First-principles data

c-titanium disulphide by DFT-LDA => shear modulus (Hill average) 34.37 GPa, Young's modulus (Hill average) 87.10 GPa, elastic constant C11 95.34 GPa, elastic constant C12 45.77 GPa, elastic constant C44 42.79 GPa, Poisson's ratio (Hill average) 0.267
Al3As2P (space group P3m1) by GFN1-xTB (tight binding) => shear modulus (Hill average) 31.05 GPa, Young's modulus (Hill average) 80.90 GPa, elastic constant C11 117.9 GPa, elastic constant C12 47.86 GPa, elastic constant C13 39.34 GPa, elastic constant C33 125.9 GPa
PtRb2H4 (space group I4/mmm) by optB88-vdW => shear modulus (Hill average) 7.87 GPa, Young's modulus (Hill average) 20.39 GPa, elastic constant C11 23.43 GPa, elastic constant C12 10.96 GPa, elastic constant C13 12.34 GPa
cesium cadmium tribromide (space group Pm-3m), with the lattice vectors of CsPbBr3 by DFT-LDA => shear modulus (Hill average) 8.54 GPa, Young's modulus (Hill average) 20.72 GPa, elastic constant C11 23.66 GPa, elastic constant C12 6.24 GPa, elastic constant C44 8.43 GPa, Poisson's ratio (Hill average) 0.213 [experiment: unstrained CsCdBr3 (hexagonal, P63/mmc): shear modulus 4.5 GPa (G44 = G55 component)]
HgBe3O4 (space group I-42m) by DFT (PBE) => shear modulus (Hill average) 75.32 GPa, Young's modulus (Hill average) 195.9 GPa, elastic constant C11 250.8 GPa, elastic constant C12 132.6 GPa, elastic constant C13 126.8 GPa
AlIn2As3 (space group P-3m1) by PET-OMAD-S (machine-learned potential) => shear modulus (Hill average) 28.33 GPa, Young's modulus (Hill average) 74.75 GPa, elastic constant C11 106.5 GPa, elastic constant C12 42.68 GPa, elastic constant C13 56.32 GPa, elastic constant C33 97.36 GPa
ordered ZnS0.5Se0.5 (space group P-4m2) by DFT (PBEsol) => shear modulus (Hill average) 26.54 GPa, Young's modulus (Hill average) 71.64 GPa, elastic constant C11 120.0 GPa, elastic constant C12 46.29 GPa, elastic constant C13 69.56 GPa
chalcopyrite ZnGeAs2 (space group I-42d) by DFT (PBEsol) => shear modulus (Hill average) 39.95 GPa, Young's modulus (Hill average) 100.3 GPa, elastic constant C11 104.8 GPa, elastic constant C12 50.22 GPa, elastic constant C13 50.41 GPa
hcp palladium (space group P6_3/mmc) by PET-OMat-S (machine-learned potential) => shear modulus (Hill average) 34.79 GPa, Young's modulus (Hill average) 97.30 GPa, elastic constant C11 212.5 GPa, elastic constant C12 148.9 GPa, elastic constant C13 115.3 GPa, elastic constant C33 250.7 GPa [experiment: Pd (Fm-3m): shear modulus 44 GPa (ultrasonic pulse-echo overlap); Pd (fcc, Fm-3m): Young's modulus 112 GPa (298 K)]
Sc3Lu2N5 (space group Immm) by PET-OMAD-S (machine-learned potential) => shear modulus (Hill average) 156.5 GPa, Young's modulus (Hill average) 369.4 GPa
Cu2AgPt (space group P2/m) by EAM (force field) => shear modulus (Hill average) 42.49 GPa, Young's modulus (Hill average) 114.7 GPa, Poisson's ratio (Hill average) 0.350, longitudinal speed of sound in a polycrystal 3.751 km/s, transverse speed of sound in a polycrystal 1.802 km/s, elastic Debye temperature 252.4 K
Hf2ZrCN2 (space group C2/m), C2/m order by PET-OMat-S (machine-learned potential) => shear modulus (Hill average) 150.6 GPa, Young's modulus (Hill average) 373.1 GPa, highest zone-centre vibration of the computed cell 619.8 cm⁻¹, energy relative to the Imm2 order -1.112 meV/atom
LuSbO3 (space group R-3) by MACE-MPA-0 (machine-learned potential) => shear modulus (Hill average) 35.28 GPa, Young's modulus (Hill average) 85.48 GPa, elastic constant C11 152.8 GPa, elastic constant C12 68.01 GPa, elastic constant C13 12.24 GPa, elastic constant C33 48.71 GPa
CuCo (space group P-6m2) by EAM (force field) => shear modulus (Hill average) 61.00 GPa, Young's modulus (Hill average) 159.9 GPa, elastic constant C11 236.4 GPa, elastic constant C12 120.6 GPa, elastic constant C13 71.90 GPa, elastic constant C33 267.8 GPa
beta-stannous telluride by AM05 => shear modulus (Hill average) 30.33 GPa, Young's modulus (Hill average) 74.29 GPa, elastic constant C11 131.2 GPa, elastic constant C12 1.81 GPa, elastic constant C44 17.26 GPa, Poisson's ratio (Hill average) 0.225 [experiment: shear modulus 20.8 GPa (isotropic average of measured elastic constants), Young's modulus 51.2 GPa (ultrasonic pulse echo), C11 112.5 GPa (298 K), C12 2.1 GPa (298 K), C44 11.72 GPa (298 K), Poisson's ratio 0.267 (isotropic average of measured elastic constants)]
potassium tetrafluoropalladate(II) (space group P4/mmm) by DFT (PBEsol) => shear modulus (Hill average) 13.07 GPa, Young's modulus (Hill average) 33.13 GPa, elastic constant C11 48.27 GPa, elastic constant C12 11.72 GPa, elastic constant C13 13.11 GPa